Ga₇BAs₈ (Pm) | r2SCAN (remark: without LO-TO splitting) | highest-frequency Γ mode without LO–TO splitting: 554 cm^-1
TaCu (P6₃/mmc) | PET-OMat-S (machine-learned potential) (remark: without LO-TO splitting) | highest-frequency Γ mode without LO–TO splitting: 360 cm^-1
wurtzite InP (P63mc), at 1 GPa | PBEsol (remark: without LO-TO splitting) | highest-frequency Γ mode without LO–TO splitting: 335 cm^-1; vs experiment: InP (zinc blende, F-43m) at ambient pressure: highest zone-centre phonon = 305 cm⁻¹ (single crystal, 300 K, Raman scattering)
CsYV2O6 (P4/mmm) | PET-OMat-S (machine-learned potential) (remark: without LO-TO splitting) | highest-frequency Γ mode without LO–TO splitting: 766 cm^-1